{"formula": "orthorhombic Ga3Al3PAs5", "sg": "Pmm2, no. 25", "xc": "HSE06 hybrid DFT", "calculated widest DOS gap near the Fermi level EF [eV]": 2.046, "calculated E_gap (HOMO-LUMO) [eV]": 2.046}
{"formula": "Ca2SnO4", "sg": "Pbam", "xc": "LDA+U", "calculated widest DOS gap near the Fermi level EF [eV]": 2.771, "calculated E_gap (HOMO-LUMO) [eV]": 2.771, "expt.": "band gap 5.05 eV"}
{"formula": "tetragonal InGaAl2N4 (indium gallium aluminum nitride)", "sg": "P-42c, no. 112", "xc": "PBE0", "calculated widest DOS gap near the Fermi level EF [eV]": 4.055, "calculated E_gap (HOMO-LUMO) [eV]": 4.055}
{"formula": "stishovite (SiO2)", "sg": "P42/mnm, no. 136", "case": "Zn-for-Si substitution, on 1 of 8 sublattice sites", "xc": "HSE06 hybrid DFT", "remark": "doubtful: a missing or small moment may come from starting with too little spin, or none", "calculated widest DOS gap near the Fermi level EF [eV]": 7.092, "calculated E_gap (HOMO-LUMO) [eV]": 0.000, "expt.": "undoped SiO2 (P42/mnm): optical gap 8.75 eV (single crystal, 290 K, optical absorption threshold)"}